DFT results

rutile-type silica, (100) slab, 6.3 Å thick film | HSEsol | calculated smallest direct gap: 6.472 eV [expt.: bulk SiO2 (P42/mnm): optical gap 8.75 eV (single crystal, 290 K, optical absorption threshold)]
gamma-gallium selenide, 2D form, N = 2 layers | r²SCAN+D4 | calculated smallest direct gap: 2.084 eV [expt.: GaSe (R3m): band gap 2.3 eV (film, doped, 3 layers, 77 K, Scanning tunnelling spectroscopy)]
SnCSi [P3m1], (11-20) surface, 3.6 Å film | r²SCAN+rVV10 | calculated smallest direct gap: 1.423 eV
2H-lead iodide [#164] | RPBE | calculated smallest direct gap: 2.356 eV [expt.: band gap 2.32 eV (298 K, direct)]
CaWO4 [I41/a], (001) surface, 8.6 Å film | HSE06@PBE | calculated smallest direct gap: 5.794 eV
zinc-blende gallium arsenide [#216], (110) slab, 4.0 Å thick film | HSEsol | calculated smallest direct gap: 2.468 eV [expt.: bulk GaAs (F-43m): band gap 1.42 eV (300 K, bulk)]
GeSi$_{2}$N$_{4}$ [#11], (010) slab, 4.5 Å thick film | PBE0@PBE | calculated smallest direct gap: 2.646 eV
ordered Hf$_{0.5}$Zr$_{0.5}$O$_{2}$ [#59], (100) slab, 8.9 Å thick film | HSE06@PBE | calculated smallest direct gap: 4.985 eV
BiSbSe$_{2}$Te [#160], 2D form, N = 3 layers | PBE+D3(BJ) | calculated smallest direct gap: 0.492 eV [expt.: bulk BiSbSe2Te (tetradymite solid solution, R-3m): band gap 0.3 eV (77 K, scanning tunneling spectroscopy)]
antiferrodistortive strontium titanate | GGA-PBE | calculated smallest direct gap: 1.881 eV [expt.: band gap 3.26 eV (perovskite, single crystal, 3 K, optical absorption)]
HfSSe [#156], 2D form, N = 2 layers | HSE | calculated smallest direct gap: 2.356 eV
Sc$_{2}$CSe [#160], (11$\bar{2}$0) slab, 11.4 Å thick film | r²SCAN | calculated smallest direct gap: 1.396 eV
half-Heusler TiPtGe, (110) slab, 4.2 Å thick film | HSE (remark: doubtful: the step to a band edge, which was taken from another method's bands, may not hold here) | calculated smallest direct gap: 0.725 eV
GeSiO4 [Cc], (010) surface, 8.9 Å film | HSE06@PBE | calculated smallest direct gap: 5.964 eV
pyrite-type ruthenium ditelluride, (001) slab, 12.8 Å thick film | GGA-PBEsol | calculated smallest direct gap: 0.227 eV
ordered Hf$_{0.5}$Ti$_{0.5}$O$_{2}$, slab cut parallel to the (001) plane, around 7 Å in thickness, indices relative to the ordered structure's axes | TPSS | calculated smallest direct gap: 3.533 eV
rock-salt BaO [Fm-3m], (001) surface, 8.4 Å film | PBEsol+SOC | calculated smallest direct gap: 2.353 eV [expt.: bulk BaO (NaCl type, Fm-3m): smallest direct gap 3.98 eV (single crystal, 2 K, direct gap at X point)]
AgCl (silver chloride), slab cut parallel to the (001) plane, approximately 11 Å thick, with Na on the outermost Ag sites | PBE+D3 | calculated smallest direct gap: 3.163 eV
rock-salt barium sulfide [#225], (001) slab, 12.9 Å thick film | HSE06@PBE | calculated smallest direct gap: 3.057 eV [expt.: bulk BaS (NaCl structure, Fm-3m): smallest direct gap 3.94 eV (2 K, at X)]
PbSnBr$_{6}$ [#146] | HSEsol | calculated smallest direct gap: 2.496 eV
cristobalite-type germanium dioxide [#92], (001) slab, 7.3 Å thick film | GGA-PBE | calculated smallest direct gap: 2.122 eV [expt.: bulk GeO2 (rutile, P42/mnm): band gap 4.68 eV]
galena (lead sulfide), (001) slab, 8.8 Å thick film | HSE06@PBE | calculated smallest direct gap: 1.404 eV [expt.: bulk PbS (rocksalt, Fm-3m): smallest direct gap 0.41 eV (300 K, direct)]
In$_{3}$Ga$_{3}$Se$_{4}$Te$_{2}$ [#8], 2D form, 1-layer-thick film | PBE+D3(BJ) | calculated smallest direct gap: 1.473 eV
MgZn2S2Se [P3m1], (11-20) surface, 4.0 Å film | PW91 | calculated smallest direct gap: 3.135 eV
scheelite-type barium tungstate [#88], (001) slab, 9.7 Å thick film | GGA-PBE | calculated smallest direct gap: 4.494 eV
Al$_{2}$NP [#156] | HSE | calculated smallest direct gap: 0.301 eV
4H-germanium [#194], (0001) slab, H-terminated 20.0 Å slab | r²SCAN | calculated smallest direct gap: 0.405 eV
CuPt-ordered In$_{0.5}$Al$_{0.5}$P [#160] | GGA-PBEsol | calculated smallest direct gap: 1.549 eV [expt.: In0.5Al0.5P (alloy, F-43m): smallest direct gap 2.61 eV (film, 6e+17 carriers per cm³, p-type cladding layer in laser structure, photoreflectance)]
PbSnS$_{2}$ [#38], (010) slab, 10.2 Å thick film | HSE06@PBE (remark: doubtful) | calculated smallest direct gap: 1.643 eV
HfGeO4 [I-4m2] | HSE06@PBE | calculated smallest direct gap: 4.755 eV
SiSn [Pmma], (100) surface, 12.4 Å film, hydrogen-capped | HSE | calculated smallest direct gap: 1.492 eV
wurtzite mercury selenide [#186], (11$\bar{2}$0) slab, 4.4 Å thick film | r²SCAN | calculated smallest direct gap: 1.669 eV [expt.: bulk HgSe (F-43m): band gap 0.0 eV (zero-gap material)]